First-principles data

Calculations on TcAs (Pnma) with r²SCAN yield a ΔEf of -0.24 eV atom⁻¹. With r²SCAN, we obtain for Al2Ga2Na (P-3m1, no. 164) an atomic volume of 22.6 Å3/atom. Calculations on K2Si4O9 (P2_12_12_1, no. 19) with r²SCAN yield a ΔEf of -2.81 eV atom⁻¹. Experiment gives K2Si4O9 (phase not stated) a formation enthalpy of -4315.8 kJ/mol, or -2.982 eV/atom (298 K). Calculations on InCa2 (Pnma, no. 62) with r²SCAN yield an atomic volume of 32.1 Å3/atom. In the lab, InCa2 (Pnma) shows a volume of 32.53 Å³/atom (diffraction). Calculations on Na3SbS3 (P213) with r2SCAN's bands fitted to HSE06's (with spin-orbit coupling) yield a HSE06+SOC band gap of the bands used of 3.17 eV. Calculations on NbSeCl (P63mc) (temperature: 300) with Boltzmann equation in PET-OMAD, on a structure that the potential relaxed and DFT didn't yield an average lattice thermal conductivity at room temperature from the Boltzmann transport equation with a machine-learned potential of 28.27 W/m·K, a maximum directional lattice thermal conductivity κ_lat at room temperature (BTE with MLIP force constants) of 42.06 W/m·K, a Boltzmann-transport lattice thermal conductivity κl along the poorest-conducting direction at room temperature from a machine-learned force field of 0.68 W/m·K, a κL anisotropy (max/min) at room temperature from the phonon BTE with an ML potential of 61.57, an average lattice thermal conductivity without isotope scattering at room temperature from the Boltzmann transport equation with a machine-learned interatomic potential of 29.61 W/m·K and a mode-averaged relative phonon linewidth ⟨Γ/ω⟩ (MLFF + BTE, 300 K) of 0.5 %. With an independent-particle absorption spectrum (r2SCAN, shifted to HSE06's gap), we obtain for HfSrNaSbO6 (F-43m, no. 216) an optical anisotropy Δn (589 nm) of 0.000, an index of refraction n for 589 nm light of 1.90 and a calculated blueshift of the optical absorption onset from the electronic band gap of 0.94 eV. With r²SCAN, we obtain for Pb2InTl (R-3m, no. 166) a D_calc of 10.19 g/cc, an E_coh of 2.53 eV atom⁻¹ and a density of states at the Fermi energy of 0.407 per eV per atom. Calculations on TlSbP2Se6 (P2_1, no. 4) with G₀W₀@r2SCAN (with r2SCAN's spin-orbit coupling added) yield a calculated spin-orbit-corrected G0W0 minimum direct gap of 2.31 eV and a calculated offset of the smallest direct gap above the band gap in G0W0 with SOC of 0.04 eV. With r2SCAN+U, we obtain for MnLiBr3 (R-3, no. 148) a D_calc of 4.02 g/cc and an energy above the lowest-energy combination of other phases of 25 meV atom⁻¹. With r²SCAN, we obtain for WCa2O5 (C2/c, no. 15) a static εr of 31.7. With r2SCAN+rVV10, for the best-conducting or the mean polarisation, we obtain for BiNbSe2 (P-6m2) (wavelength: 633, thickness: 10) a lowest plasmon excitation energy (polarization-averaged or polarized along the best-conducting direction) of 19.43 eV. With r2SCAN+rVV10, Reuss's bound at 300 K, we obtain for Bi2MgNa4 (R3m, no. 160) a Reuss-averaged bulk modulus BR at room temperature (r2SCAN+vdW) of 22 GPa. Calculations on NiRe3 (P6_3/mmc, no. 194) with r²SCAN yield a D_calc of 18.89 g/cc, an energy above the lowest-energy combination of other phases of -102 meV atom⁻¹, an E_coh of 6.94 eV atom⁻¹ and a density of states at the Fermi energy of 0.34 per eV per atom. With r²SCAN, we obtain for NbRbB2O6 (Pmn2_1, no. 31) a conduction-band density of states effective mass of 1.29 mₑ, a lightest principal electron mass of 0.79 mₑ, an electron effective mass in the heaviest direction of 2.23 mₑ, a vertical energy gap from the conduction band edge to the next band up of 0.31 eV, a DOS effective mass md* for holes of 5.53 mₑ and a minimum eigenvalue of the hole effective-mass tensor of 2.01 mₑ. With the Wannier-Mott model (on r2SCAN's masses and permittivity), we obtain for Bi2SrO6 (P-31m, no. 162) an exciton radius in the hydrogenic Wannier-Mott model of 5.7 Å and a Wannier-Mott exciton binding energy of 0.300 eV. With optB86b-vdW, we obtain for TlBiS2 (R3m) a magnetic moment of 0.00 μB/atom. With HSE, we obtain for GaInSrTe4 (I-4, no. 82) a calculated Eg (direct) of 2.04 eV and a D_calc of 5.19 g/cc. With GGA-PBEsol, we obtain for ReSn2P2 (P-6m2) a ΔEf of -0.20 eV atom⁻¹. Calculations on Zr2NH2 (P-3m1) with r²SCAN yield a magnetic moment of 0.00 μB/atom. Calculations on Sn(BF4)F (P-1) with r²SCAN yield a highest Γ-point phonon frequency without LO–TO splitting of 1114 cm^-1, a Raman shift of the strongest line from 120 to 400 cm⁻¹ of 384 cm^-1, a Raman scattering efficiency of the strongest peak in the 120–400 cm⁻¹ range of 28.4 10⁻⁹ per cm and steradian, a total Raman scattering efficiency in the 120–400 cm⁻¹ range (excluding LO modes) of 65.5 10⁻⁹ per cm and steradian and a fraction of the full spectrum's integrated Raman intensity due to the strongest line from 120 to 400 cm⁻¹ of 18 %. Calculations on Na4GaGe (P4/nmm) with r²SCAN yield a magnetic moment of 0.00 μB/atom. Calculations on Pb3Ti2O7 (Pmmn) with a symmetry test for polarity (on r2SCAN+rVV10's structure) yield a theoretical polarization switching field of 0.0 MV/cm. Calculations on Sn2Mg2Li (I4/mmm, no. 139) with r²SCAN yield a ΔEf of -0.15 eV atom⁻¹. Calculations on AlPdTa6 (Pm-3, no. 200) with r2SCAN+rVV10 yield a ΔEf of -0.16 eV atom⁻¹. Calculations on AuLiNa2Te2 (Ibam, no. 72) with r2SCAN+rVV10 yield a dn_avg/dP of 28.72 10⁻³ per GPa, a maximum stress-optic constant C of 64.8 per TPa, a maximum acousto-optic figure of merit M2 for longitudinal waves of 86.38 10⁻¹⁵ s³/kg and a maximum n⁷p²/(ρv) for Brillouin scattering of 1285.9 10⁻⁹ m² s/kg. With Boltzmann equation in PET-OMAD (on a structure that the potential relaxed and DFT didn't), we obtain for HfSe3 (P2_1/m, no. 11) (temperature: 300) a MLIP-BTE mean free path Λ50 at 50% thermal conductivity accumulation at room temperature of 18.9 nm. With optB86b-vdW, we obtain for SnSrSe2 (Cc, no. 9) a D_calc of 5.16 g/cc. With GW (G₀W₀@r2SCAN), we obtain for CdK2Te2 (Immm, no. 71) (start: r²SCAN) a calculated energy gap of 1.61 eV. With r2SCAN+rVV10, we obtain for Be4NaP3 (P4/mmm, no. 123) a static εr of 18.3. Calculations on Pb2Pd3S2 (I2_13, no. 199) with r²SCAN yield a magnetic moment of 0.00 μB/atom. With r2SCAN+rVV10, we obtain for ordered Cs0.6Rb0.2K0.2I (P4mm, no. 99) a ΔEf of -1.75 eV atom⁻¹.